With revTPSS, we obtain for trigonal Al$_{2}$ScN$_{3}$ (No. 156) ((0001) in-plane biaxial strain of -1%) a theoretical smallest direct gap of 2.946 eV.
Calculations on rhombohedral gallium(III) phosphide (No. 166) ((11-20) in-plane biaxial strain of -1%) with DFT-PBE yield a volume of 20.7 Å³ per atom. In the lab, unstrained GaP (F-43m) shows a volume of 20.24 Å³/atom (diffraction).